Computed values

Rb2OsCl3Br3 (Fmm2), lattice fixed to that of K2OsCl3Br3
functional: r2SCAN
density of states within about 0.2 eV of the Fermi level: 0.344 states/eV per atom
spin polarisation near the Fermi level: -99.93 %
largest spin moment on one atom: 1.528 μB

nickel monoaluminide (P-6m2)
functional: PBEsol
density of states within about 0.2 eV of the Fermi level: 0.376 states/eV per atom
mean Fermi velocity: 6.291 10⁵ m/s

hcp copper, +1% axial strain in the [11-20] direction
functional: PBE
density of states within about 0.2 eV of the Fermi level: 0.332 states/eV per atom
mean Fermi velocity: 9.619 10⁵ m/s
energy relative to the unstrained cell: 0.398 meV/atom
uniaxial stress, positive in tension: 1.252 GPa

YMoSe3 (P3m1), (0001)-plane biaxial strain: +1.2%
functional: PBE+D3(BJ)
density of states within about 0.2 eV of the Fermi level: 0.545 states/eV per atom
spin polarisation near the Fermi level: -6.10 %
largest spin moment on one atom: 1.184 μB
energy relative to the unstrained cell: 1.866 meV/atom
mean in-plane stress, positive in tension: 0.773 GPa

AlAg (Pm-3m)
functional: SCAN
density of states within about 0.2 eV of the Fermi level: 0.407 states/eV per atom
mean Fermi velocity: 8.685 10⁵ m/s

WNb (Pm-3m), at 4 gigapascals
functional: PBE
density of states within about 0.2 eV of the Fermi level: 0.593 states/eV per atom
mean Fermi velocity: 8.087 10⁵ m/s
shear modulus (Hill average): 86.29 GPa
Young's modulus (Hill average): 232.3 GPa
elastic constant C11: 399.9 GPa
elastic constant C12: 177.5 GPa

Hf4CN3 (I4/mmm), at 16 gigapascals
functional: LDA
density of states within about 0.2 eV of the Fermi level: 0.248 states/eV per atom

Cd3N (P6_322)
functional: r2SCAN+rVV10
density of states within about 0.2 eV of the Fermi level: 0.321 states/eV per atom

PtPdNi2 (Cm), magnetic moments reversed on every other (100) plane
functional: LDA
density of states within about 0.2 eV of the Fermi level: 2.410 states/eV per atom
mean Fermi velocity: 1.805 10⁵ m/s
largest spin moment on one atom: 0.000 μB

La2MnFeO6 (R-3)
functional: LDA
remark: not the ground state
density of states within about 0.2 eV of the Fermi level: 0.304 states/eV per atom
spin polarisation near the Fermi level: -100 %
largest spin moment on one atom: 3.772 μB

CoNiSn2 (Pmm2)
functional: PBEsol
density of states within about 0.2 eV of the Fermi level: 0.602 states/eV per atom
mean Fermi velocity: 3.072 10⁵ m/s
spin polarisation near the Fermi level: -45.94 %
largest spin moment on one atom: 0.314 μB

ZnPb3 (Fm-3m)
functional: revPBE
density of states within about 0.2 eV of the Fermi level: 0.505 states/eV per atom
mean Fermi velocity: 9.670 10⁵ m/s

β-tin silicon
functional: PBE
density of states within about 0.2 eV of the Fermi level: 0.356 states/eV per atom
mean Fermi velocity: 12.57 10⁵ m/s

NiVS4 (P-6m2)
functional: LDA
density of states within about 0.2 eV of the Fermi level: 0.638 states/eV per atom
largest spin moment on one atom: 0.000 μB

ZrWN2 (P4/mmm)
functional: r2SCAN
density of states within about 0.2 eV of the Fermi level: 0.502 states/eV per atom

Mo2Ni (Fm-3m)
functional: PBE
density of states within about 0.2 eV of the Fermi level: 1.329 states/eV per atom

nickel
functional: PBE
density of states within about 0.2 eV of the Fermi level: 1.674 states/eV per atom
mean Fermi velocity: 2.844 10⁵ m/s
spin polarisation near the Fermi level: -79.24 %
largest spin moment on one atom: 0.702 μB
lab value: ordered moment 0.6 μB (for Ni, reduced to saturation at 0 K)

YNi2Si2 (I4/mmm), (001)-plane biaxial strain: +2.25%
functional: r2SCAN
density of states within about 0.2 eV of the Fermi level: 0.529 states/eV per atom

VWN2Se2 (P4/mmm), +3% biaxial strain in the (001) plane
functional: PBE+D3(BJ)
remark: doubtful: the average over energy may be far from the value at the Fermi level itself, and can even change the other way
density of states within about 0.2 eV of the Fermi level: 0.586 states/eV per atom
spin polarisation near the Fermi level: 13.48 %

ordered Ge1.5Si0.5C (P3m1), at 8 gigapascals
functional: revTPSS
density of states within about 0.2 eV of the Fermi level: 0.231 states/eV per atom

potassium hexachlorotantalate(IV) (Fm-3m), at 2 gigapascals
functional: PBEsol
density of states within about 0.2 eV of the Fermi level: 0.689 states/eV per atom

YTaAg3Ga3 (P-4m2), +0.5% biaxial strain in the (110) plane
functional: r2SCAN
remark: doubtful
density of states within about 0.2 eV of the Fermi level: 0.452 states/eV per atom

CoPd3GeSi3 (Pm), at 8 GPa
functional: r2SCAN
density of states within about 0.2 eV of the Fermi level: 0.258 states/eV per atom

EuGe2-type calcium disilicide, (11-20)-plane biaxial strain: -2.25%
functional: LDA
density of states within about 0.2 eV of the Fermi level: 0.222 states/eV per atom
mean Fermi velocity: 6.384 10⁵ m/s
mean in-plane stress, positive in tension: -2.615 GPa